- trigonal CoAuPd4Sn6 (space group P-3m1): r²SCAN computed band gap 0.0 eV
- tetragonal Cu2BiInSe4 (space group I-42m): PBE0 computed band gap 1.9 eV
- monoclinic ordered K2Cd0.5Zn0.5Sn (space group C2/m), C2/m chemical order, 33% hetero-pairs: r²SCAN computed band gap 0.3 eV
- tetragonal NiAuIn4 (space group P4/mmm): LDA computed band gap 0.0 eV
- C3H9Br2IS (space group C2/c), at 4 GPa: GGA-PBEsol computed band gap 2.2 eV
- rhombohedral Sc2STe2 (space group R-3m), -0.8% isotropic strain within the (0001) plane: r2SCAN+rVV10 computed band gap 0.0 eV
- tetragonal URh2Si2 (space group P4/nmm): HSE computed band gap 0.0 eV
- triclinic gallium niobate (space group P-1): revTPSS computed band gap 3.6 eV
- rhombohedral ordered Cd0.25Hg0.75S0.5Te0.5 (space group R3m), uniaxial strain ∥ [1-100]: -2%: HSE computed band gap 0.0 eV
- beta-krypton difluoride (space group P42/mnm), under 1 GPa pressure: mTASK computed band gap 4.5 eV
- orthorhombic Mo3Pt3Co2 (space group Pmm2), fixed Mo3Ru3Co2 cell: r²SCAN computed band gap 0.0 eV
- monoclinic ordered Hf0.25Zr0.75Se3 (space group Cm), uniaxial strain ∥ [010]: -3%: HSE06+D3 computed band gap 0.9 eV
- Hf4Mo (space group R-3m), on the lattice of Ta4Mo: LAK computed band gap 0.0 eV
- monoclinic Zr2Au4Cd3 (space group C2/m): HSE computed band gap 0.0 eV
- tetragonal LiAgB2S4 (space group I-4): HSE computed band gap 3.0 eV
- HfV2WO10 (space group P4), at 2.5 GPa: GGA-PBEsol computed band gap 1.0 eV
- ZrFe2Ge (space group Fm-3m): GGA-PBEsol (remark: doubtful: the gap is so narrow that the bands may be crossed or inverted) computed band gap 0.1 eV
- orthorhombic Mn4Pt2CuAg (space group C222), +1% isotropic strain within the (001) plane: HISS computed band gap 0.0 eV
- Hg3ZnSTe3 (space group R3m): TPSSh computed band gap 0.5 eV
- rhombohedral TaTi3Si4C8 (space group R3m): GGA-PBEsol computed band gap 0.0 eV
- tetragonal AuGaTe2 (space group I-42d): HSE computed band gap 0.3 eV
- monoclinic benzene (C6H6) (space group P21/c), under 2 GPa pressure: DSH computed band gap 6.6 eV
- GST124, sheet, +1% uniaxial strain along the shortest lattice vector: GGA-PBEsol computed band gap 0.3 eV
- M-Nb2O5 (space group I4/mmm): r²SCAN computed band gap 2.0 eV [experimental value: Nb2O5 (phase not stated): band gap = 3.4 eV (n-type)]
- hexagonal BaSn (space group P63/mmc), fixed BaBi cell: HSE computed band gap 0.0 eV
- orthorhombic Nb2SnVS8 (space group Pmm2): LDA computed band gap 0.0 eV
- AgCu2Al4 (space group R-3m), at 4 GPa: OFR2 computed band gap 0.0 eV
- orthorhombic ordered Sn0.5Ge2.5Pb (space group Pmm2), uniaxial strain ∥ [001]: -1.5%: GGA-PBEsol computed band gap 0.0 eV
- orthorhombic niobium arsenide (space group Pnma), fixed MoAs cell: HSE computed band gap 0.0 eV [experimental value: unstrained NbAs (I41md): band gap = 0 eV (metallic, no gap)]
- C6H8I2N2Ni (space group P2/c): HSE computed band gap 2.8 eV
- orthorhombic ordered MgS0.25Se0.75 (space group Pmn21): HSE computed band gap 3.8 eV
- hexagonal arsenic(III) oxide (space group P63mc): TM computed band gap 1.8 eV [experimental value: As2O3 (phase not stated): band gap = 4.0 eV]